Calculated properties

## PbSiS2Se2 (C2, No. 5)
r²SCAN results
bulk modulus: 17 GPa

## intermetallic Zr3Au (P4/mmm, No. 123), keeping the Nb3Au lattice
LDA+SOC results
density of states within about 0.2 eV of the Fermi level: 1.098 states/eV per atom
mean Fermi velocity: 3.417 10⁵ m/s

## Rb3Al2GaBi3H3 (R3)
r²SCAN+D3(BJ) results
remark: doubtful: it includes the strain energy of another functional's geometry
formation energy: -0.36 eV per atom

## BeMg3S2Se2 (R3m, No. 160)
r²SCAN results
remark: without LO-TO splitting
highest zone-center phonon frequency: 584 cm⁻¹

## InHCl (I4/mmm), at 6 GPa
HISS results
calculated band gap: 2.84 eV

## Ag3Tl3Te5Se (Cm, No. 8)
GGA-PBEsol results
longitudinal speed of sound in a polycrystal: 2.978 km/s
transverse speed of sound in a polycrystal: 1.444 km/s
elastic Debye temperature: 162.2 K

## Ca3SiO (Imma, No. 74), -3.6% uniaxial deformation along [010]
r²SCAN results
lattice constant a: 6.673 Å
lattice constant b: 9.050 Å
lattice constant c: 6.716 Å
density: 2.691 g/cm³
mean distance to the nearest neighbour: 2.474 Å
shortest distance from Ca to its first shell of neighbours: 2.279 Å
experiment: Ca3SiO (Imma): a = 6.668, b = 9.43, c = 6.668 Å (single crystal, 295 K, single-crystal XRD, on the paper's own axes)

## Zr4PdAg (P4/mmm)
SOGGA results
volume: 19.9 Å³ per atom